* PaOs₃B (P6̄m2, no. 187), (112̄2) slab: r²SCAN work function 4.25 eV
* SrW₃ (P2₁/m, no. 11): r²SCAN volume 21.3 Å³/atom
* WFe₂Zn (Fm3̄m, no. 225): r²SCAN energy of formation 0.12 eV/atom
* Na₃Mn₂P₃ (Cmcm, no. 63): r²SCAN largest atomic moment 3.73 μB, magnetisation 0.00 T, lead of parallel spins over the best other order -249 meV per magnetic atom
* Pd4Ru5O12 (P2/m): r²SCAN energy of formation -0.86 eV/atom
* ramsdellite manganese dioxide (Pnma, no. 62), (001) slab: r2SCAN+U surface energy 0.93 J/m2
* VMo (Fd3̄m, no. 227), (210) slab: r²SCAN work function 4.09 eV
* Cr₂NbO₆ (P4₂/mnm, no. 136): r2SCAN+U energy of formation -2.51 eV/atom
* CaSiAs₂S₆ (P1, no. 1): r²SCAN volume 25.8 Å³/atom
* NaNi₄O₈ (C2/m, no. 12), (001) slab: r²SCAN surface energy 0.50 J/m2
* SbBSeS3 (P-1): r2SCAN+rVV10 density 3.54 g/cm³, energy above competing phases 38 meV/atom, cohesive energy 3.82 eV/atom
* La₃Nb₂Ge₂ (P4/mmm, no. 123): r²SCAN largest atomic moment 0.52 μB, magnetisation 0.00 T, size of the spin polarisation at Fermi level 0.00 %, lead of parallel spins over the best other order -18 meV per magnetic atom
* YSc₂Bi₂Te (P6₃/mmc, no. 194), (101̄0) slab: r²SCAN work function 3.81 eV
* GeMoO₄ (Pc, no. 7): r²SCAN density 6.34 g/cm³, energy above competing phases 17 meV/atom, cohesive energy 5.43 eV/atom, states at Fermi level 0.08 per eV per atom
* Er₂RhSi₂ (C2/m, no. 12), (001) slab: r²SCAN surface energy 1.40 J/m2
* BaCuNbS₄ (I4̄, no. 82), (100) slab: r²SCAN ionization energy 5.77 eV
* Rh2P (Fm-3m), (100) surface: r²SCAN surface energy 2.00 J/m2
* SrC₃ (C2/m, no. 12): r2SCAN+rVV10 density 3.35 g/cm³, energy above competing phases -6 meV/atom, cohesive energy 6.41 eV/atom, states at Fermi level 0.13 per eV per atom
* zinc titanium nitride (I4̄2d, no. 122): r²SCAN density 4.91 g/cm³, energy above competing phases 11 meV/atom, cohesive energy 4.99 eV/atom
* aluminum orthoborate (C2/c, no. 15): r²SCAN calculated band gap 7.17 eV
* Mn2CoNiAs2 (R3m): r²SCAN net moment 1.17 μB/atom
* CaNF (P3̄m1, no. 164): r²SCAN energy of formation -2.29 eV/atom
* cobalt monoboride (Cmcm, no. 63), no spin: r²SCAN density 7.59 g/cm³, cohesive energy 5.73 eV/atom, states at Fermi level 0.313 per eV per atom; vs experimental value: CoB (Pnma): density = 7.29 g/cm³
* Ni14Mn3Fe6Si7O40 (Cm): r²SCAN energy of formation -1.89 eV/atom
* 1T-vanadium diselenide, (0001) slab: r2SCAN+D4 work function 5.38 eV; vs experimental value: VSe2 (P-3m1): work function = 5 eV (film, 1 layer, 300 K, synchrotron photoemission)
* Mo₃GaC₂ (Pmc2₁, no. 26): r²SCAN volume 12.5 Å³/atom
* NiMnO3 (Pnna): r2SCAN+U energy of formation -1.54 eV/atom
* NaC₄O₃N₂H₄Br (C2/c, no. 15): r²SCAN volume 11.8 Å³/atom; vs experimental value: volume = 11.88 Å³/atom (298 K, diffraction)
* Li₄Cu₅O₁₀ (C2/m, no. 12): r²SCAN density 4.59 g/cm³, energy above competing phases 81 meV/atom, cohesive energy 3.93 eV/atom
* magnesium cyanamide (R3̄m, no. 166): r2SCANh energy of formation -0.75 eV/atom; vs experimental value: formation enthalpy = -60.3 kcal/mol, or -0.654 eV/atom (298 K)
* HgNi3XeO8 (R-3m): r2SCAN+U largest atomic moment 1.68 μB, magnetisation 0.00 T, lead of parallel spins over the best other order -3 meV per magnetic atom
* Ca₃DyAlTi₃O₁₂ (Pc, no. 7): B3LYP (remark: 4f levels left out) calculated band gap 4.55 eV